Computed values

K2SiBrI5 in I4mm
functional: PBEsol
volume per atom: 36.7 Å^3/atom

Sc3Ga2AlN6 in Cm, P = 8 GPa
functional: r2SCAN
longest center-to-vertex distance in the N coordination polyhedron: 2.143 angstrom
relative volume change: -4.806 %

ordered Rb0.5K0.5Re2As2 in C2/m, +0.5% (010) biaxial strain
functional: LDA
density of states within about 0.2 eV of the Fermi energy: 0.513 states/eV per atom

KCd4As3 in R-3m
functional: PBEsol
density of states within about 0.2 eV of the Fermi energy: 0.041 states/eV per atom

Ga2O3 in Ia-3, at 5 GPa
functional: PET-OMAD-S (machine-learned potential)
volume per atom: 9.8 Å^3/atom
experiment: Ga2O3 (C2/m) at ambient pressure: volume 10.44 Å³/atom (273 K, diffraction)

Zn4SbB3O10 in Cm, fixed Cd4SbB3O10 cell
functional: PBE+D3
calculated E_g^dir: 2.698 eV

Pb6S5Se in P-3m1, (0001) biaxial strain, ε_∥ = +4.5%, ε_⊥ = 0
functional: CHGNet 0.3.0 (machine-learned potential)
E(ε) − E(0): 29.14 meV/atom
average in-plane normal stress (+ tensile, − compressive): 3.685 GPa

ordered In0.5Al0.5P0.5As0.5 in P3m1, [11-20] axis strained uniaxially by +4.5%
functional: PBE
lowest zone-centre optic mode frequency (negative when imaginary): 66.75 cm-1

SnGe in I-4m2
functional: PBE
E_form: 0.17 eV per atom

L10 FePt in P4/mmm, +1% biaxial strain in the (001) plane
functional: PET-OMat-S (machine-learned potential)
remark: without LO-TO splitting
highest-frequency Γ mode without LO–TO splitting: 241 cm-1

ordered NiGe0.125Si0.875 in Pm, uniaxially strained by +4.5% along [100], zero transverse strain
functional: PBE
mean nearest-neighbour distance: 2.329 angstrom
shortest Si nearest-neighbour distance: 2.312 angstrom
longest center-to-vertex distance in the Si coordination polyhedron: 2.797 angstrom

Ag3Cu4Al5 in Cmm2
functional: WC
remark: doubtful
density of states within about 0.4 eV of the Fermi energy: 0.283 states/eV per atom